DFT results

formula  symmetry  method  computed widest gap near the Fermi level [eV]  computed gap between filled and empty levels [eV]  lab value
WMoSe4  P-6m2  rSCAN  0.888  0.888  Mo0.5W0.5Se2 (monolayer, P63/mmc): optical gap = 1.65 eV (monolayer, 12 K, photoluminescence)
ordered Mg0.4Cd0.6Te  P1  HSE06@PBE  1.691  1.691  Mg0.4Cd0.6Te (alloy, F-43m): band gap = 2.35 eV (film, 5 K)
Ir2Se3  Pbcn  HSEsol  0.914  0.914  -
chalcopyrite GaAgS2  -  PBE  0.899  0.899  band gap = 2.62 eV (298 K)